Simulation summary

At the r2SCAN+rVV10 level, TlAgCdTe2 (I-4m2) shows a formation enthalpy of -0.3 eV/atom.

At the GGA-PBE level, CdNi₂Ce₂ (P4/mbm, tetragonal) shows a volumetric mass density of 8.19 g/cm3, an energy relative to competing phases of -52 meV per atom, a cohesive energy (E_coh) of 4.17 eV/atom and a density of states at the Fermi energy of 1.82 per eV per atom.

According to r²SCAN, U2Co2Sn (Pbam) has a net magnetic moment μ of 0.7 μB/atom.

According to r2SCAN+rVV10, EuPO₃ (P312, trigonal) has a volume per atom of 16 A^3/atom.

At the r²SCAN level, ReNaO₃ (Fd3̄m, cubic) shows a formation enthalpy of -1.7 eV/atom.

At the r2SCAN+rVV10 level, Nb₂CuLiS₄ (Pmma, orthorhombic) shows a calculated band gap Eg of 0.7 eV.

According to r2SCAN+U, Cd₂VO₇P (P2₁, monoclinic) has a volumetric mass density of 4.59 g/cm3 and an energy relative to competing phases of 49 meV per atom.

According to r²SCAN, Na3Zn2SbO6 (C2/m) has a calculated band gap Eg of 2.8 eV.

At the r2SCAN+rVV10 level, cubic TiS₂ (Fd3̄m, cubic) shows a volume per atom of 19 A^3/atom. As measured, TiS2 (C2/m) has a volume of 39.12 Å³/atom (diffraction).

At the r2SCAN+rVV10 level, TiSeI (P3m1, trigonal) shows a volumetric mass density of 5.31 g/cm3, an energy relative to competing phases of 92 meV per atom, a cohesive energy (E_coh) of 4.12 eV/atom and a density of states at the Fermi energy of 0.53 per eV per atom.

According to r²SCAN, BaLiF₃ (P6₃/mmc, hexagonal) has a formation enthalpy of -3.8 eV/atom.

According to r²SCAN, Sr₄FeBeC₄N₄ (C2/m, monoclinic) has a net magnetic moment μ of 0.0 μB/atom.

At the PBE+U level, Fe₂MnO₄ (Imma, orthorhombic) shows a volume per atom of 11 A^3/atom. Experiment gives Fe2MnO4 (Fd-3m) a volume of 10.96 Å³/atom (diffraction).

According to r2SCAN+rVV10, Al₃AuPt (P3m1, trigonal) has an upper edge of the occupied d band of -3.26 eV.

At the r2SCAN+rVV10 level, Cs3Rb2Na3Br8 (Pmmm) shows a net magnetic moment μ of 0.0 μB/atom.

According to r2SCAN+rVV10, ZnBaSiS₄ (I222, orthorhombic) has a volumetric mass density of 3.44 g/cm3, an energy relative to competing phases of 17 meV per atom and a cohesive energy (E_coh) of 4.40 eV/atom.

According to GGA-PBE, Zn₃Mn (P4/mmm, tetragonal) has a net magnetic moment μ of 0.0 μB/atom.

At the r²SCAN level, CsAs (C222₁, orthorhombic) shows a volume per atom of 40 A^3/atom. Experimentally, CsAs (P-62m) has a volume of 37.44 Å³/atom (diffraction).

According to r2SCAN+rVV10, Co₃O₅Cl (P31m, trigonal) has a calculated band gap Eg of 0.2 eV.

At the HSEsol level, IrAgRb₂Br₆ (I4/m, tetragonal) shows a calculated direct band gap of 2.24 eV, a bandgap calculated with spin–orbit coupling (SOC) of 2.00 eV, a volumetric mass density of 5.47 g/cm3 and an energy relative to competing phases of 31 meV per atom.

According to r²SCAN, TcVAc₂O₆ (P2₁/c, monoclinic) has a volume per atom of 13 A^3/atom.

According to r2SCANh, CuAlGeSe4 (I-4) has a volume per atom of 23 A^3/atom.

According to r²SCAN, Ni₂O₇Cl (P3̄, trigonal) (remark: the magnetic order is undecided) has a net magnetic moment μ of 0.1 μB/atom.

At the r²SCAN level, CrSiP₂N₆ (C2/c, monoclinic) shows a formation enthalpy of -0.6 eV/atom.